{"compound": "YSc2InN4", "space_group": "P2/m", "system": "neutral In-on-Sc antisite (site 1 of 2), 32-atom cell, from the pure elements", "method": "DFT-LDA", "remark": "doubtful: it includes the strain energy of another functional's geometry", "formation energy [eV]": 4.68}
{"compound": "CaZrCo4Si4", "space_group": "C2/m", "system": "(010) surface, 5.7 Å film", "method": "DFT (PBE)", "vacuum work function [eV]": 4.18}
{"compound": "(100)-oriented GaAlN₂ surface", "space_group": "Pmn2₁, #31", "system": "d_slab = 4.8 Å", "method": "revPBE+D3(BJ)", "ionization energy [eV]": 5.33}
{"compound": "GaAlSb₂", "space_group": "Pm, #6", "system": "neutral Ga vacancy defect (site 1 of 3), 24-atom host supercell", "method": "r2SCAN meta-GGA", "average outward displacement of the defect's nearest neighbors [Å]": -0.161, "maximum displacement of a host atom from its unrelaxed position [Å]": 0.188}
{"compound": "Ta₃CN₂", "space_group": "R32, #155", "method": "optB88-vdW", "N(E) within ~0.4 eV of EF [states/eV per atom]": 0.420}
{"compound": "WMoSi4", "space_group": "P21/m", "system": "Bi substituting for Si (next to 3 Mo, 5 Si and 2 W), 12.5% Bi", "method": "rSCAN", "N(E) within ~0.4 eV of EF [states/eV per atom]": 0.228}
{"compound": "BaSrSi₄", "space_group": "I4̄m2, #119", "method": "DFT (PBEsol)", "lattice parameter along the a axis [Å]": 4.487, "cell parameter along the c axis [Å]": 13.90, "theoretical density [g/cm^3]": 4.003, "average nearest-neighbor distance [Å]": 2.630, "shortest interatomic distance d_min [Å]": 2.305}
{"compound": "(101̄0)-oriented NiAs-type BiNi surface", "system": "d_slab = 7.1 Å", "method": "DFT (PBE)", "N(E) within ~0.2 eV of EF [states/eV per atom]": 0.924}
{"compound": "(110)-oriented CoCuAl surface", "space_group": "F4̄3m, #216", "system": "d_slab = 7.7 Å", "method": "DFT (PBEsol)", "γ_surf [J m-2]": 0.74}
{"compound": "MgSn5O6", "system": "sheet", "method": "DFT (PBE)", "remark": "doubtful", "ionization energy [eV]": 5.36}
{"compound": "(112̄0)-oriented wurtzite magnesium telluride surface", "system": "d_slab = 11.4 Å", "method": "HSE06@PBE", "electron affinity χ [eV]": 2.89}
{"compound": "SnGe4STe4", "space_group": "Cm", "method": "TPSS", "computed maximum gap around the Fermi energy [eV]": 0.625, "computed occupied-unoccupied gap [eV]": 0.625}
{"compound": "Ga5BP6", "space_group": "P3m1", "system": "Si substituting for P (site 3 of 6), 1 in 18", "method": "DFT-LDA", "remark": "doubtful: it includes the strain energy of another functional's geometry", "substitutional energy [eV]": 1.60}
{"compound": "(001)-oriented Ru₂GaBi surface", "space_group": "P2₁, #4", "system": "d_slab = 15.2 Å", "method": "r2SCAN meta-GGA", "vacuum work function [eV]": 4.29}
{"compound": "Mo₂As₃P", "space_group": "Cm, #8", "method": "revPBE", "remark": "doubtful: it includes the strain energy of another functional's geometry", "mixing enthalpy with respect to C2/m MoP₂ and C2/m MoAs₂ [meV/atom]": 1.842}
{"compound": "clausthalite (lead selenide)", "observed": "volume 28.67 Å³/atom (298 K, diffraction)", "method": "WC", "average volume per atom [Å³ per atom]": 28.3}
{"compound": "MoSeTe", "space_group": "P6₃mc, #186", "method": "DFT-LDA", "harmonic average of the effective mass of holes over crystal directions [m_0]": 0.968}
{"compound": "CoNiAs2", "space_group": "P-3m1", "method": "DFT (PBE)", "N(E) within ~0.2 eV of EF [states/eV per atom]": 0.690, "Fermi velocity averaged over the Fermi surface [10⁵ m/s]": 4.428}
{"compound": "Janus PtSSe", "system": "ultrathin sheet, 2 layers thick", "method": "rev-vdW-DF2", "energy of cleavage [J m-2]": 0.52}
{"compound": "Fe4Co3Pd", "space_group": "Im-3m", "system": "neutral Fe vacancy, 32-atom cell, from the pure elements", "method": "DFT (PBEsol)", "formation energy [eV]": 0.92}
{"compound": "Sc₄AlInN₆", "space_group": "C2/m, #12", "method": "DFT-LDA", "me* [m_0]": 0.40}
{"compound": "AlAs", "space_group": "Pa-3", "system": "(001) surface, 7.0 Å film", "method": "r2SCAN meta-GGA", "γ_surf [J m-2]": 0.38}
{"compound": "L12 MnPt3", "space_group": "Pm-3m", "system": "(111) surface, 8.9 Å film", "method": "r2SCAN meta-GGA", "computed band gap [eV]": 0.00}
{"compound": "AlIn₂Ga₉N₁₂", "space_group": "Cm, #8", "method": "r2SCAN meta-GGA", "remark": "doubtful: it includes the strain energy of another functional's geometry", "E_f [eV atom⁻¹]": -0.58}
{"compound": "Sr2SeS", "space_group": "P4/mmm", "system": "(110) surface, 9.3 Å film", "method": "r2SCAN meta-GGA", "average nearest-neighbor distance [Å]": 3.031, "z_max − z_min of the slab's atomic positions [Å]": 6.330, "shortest interatomic distance d_min [Å]": 2.958}
{"compound": "Li2TiGeO5", "space_group": "P4/nmm", "method": "DFT (PBEsol)", "average volume per atom [Å³ per atom]": 10.7}
{"compound": "Cd6S3TeSe2", "space_group": "P31m", "method": "vdW-DF-cx", "average volume per atom [Å³ per atom]": 28.1}
{"compound": "scandium zirconate", "space_group": "R3̄, #148", "method": "DFT (PBE)", "average volume per atom [Å³ per atom]": 12.3}
{"compound": "Ge7Si5", "space_group": "P3m1", "system": "Al substituting for Si (site 2 of 5), 1 in 15", "method": "PET-OMat-S (machine-learned potential)", "substitutional energy [eV]": 0.24}
{"compound": "(100)-oriented CoNiGeSi surface", "space_group": "P2₁, #4", "system": "d_slab = 13.5 Å", "method": "DFT (PBEsol)", "γ_surf [J m-2]": 1.12}
{"compound": "M'-yttrium tantalate", "space_group": "P2/c, #13", "observed": "YTaO4 (C2/c): band gap 5.0 eV (transmittance)", "method": "vdW-DF2", "computed lowest direct band-gap energy E_dir [eV]": 4.364}
{"compound": "Ga₂AlInO₆", "space_group": "Cm, #8", "method": "DFT (PBEsol)", "remark": "doubtful: it includes the strain energy of another functional's geometry", "E_f [eV atom⁻¹]": -2.07}